DFT results

C₈H₁₀N₂O₆ [No. 1], at a pressure of 4.5 GPa | G0W0+BSE | binding energy E_bind of the lowest momentum-direct exciton 1.492 eV | E_X (lowest bright state) 4.377 eV | n at 589 nm including e–h interaction 1.712
indium(III) antimonide [No. 53], [001] axis strained uniaxially by -1.5% | PET-MAD-S 1.6 (machine-learned potential) | energy relative to the unstrained structure 1.513 meV atom⁻¹ | uniaxial stress (tension positive) -1.137 GPa
TeO₂Cl₂ [No. 123] | r2SCAN+D3(BJ) | volume per atom 22.5 Å³ per atom
U3Si [Pm-3m] | DFT (PBEsol) | volume per atom 18.5 Å³ per atom [expt.: volume = 20.52 Å³/atom (diffraction)]
CsKCu₂C₄ [No. 123], (001) in-plane biaxial strain of +1% | hybrid DFT (HSE06) | calculated energy gap 3.09 eV
Sn₃Ge₇Si₂ [No. 8], (010) in-plane biaxial strain of -1% | DFT (r2SCAN) | a-axis length 15.28 Å | unit-cell parameter b 4.127 Å | c-axis lattice parameter 9.785 Å | mass density 5.154 g/cm3 | mean distance to the closest neighbouring atom 2.473 Å | minimum first-shell coordination distance d_min of Ge 2.384 Å
C₃H₅NS₂ [No. 2] | PBE0 | calculated energy gap 4.76 eV
CuMnO₂ [No. 2] | r2SCAN+rVV10 | highest spin moment of any atom 3.670 μ_B [expt.: ordered moment = 3.05 μB (triclinic, magnetically ordered, powder, for Mn, earlier neutron diffraction)]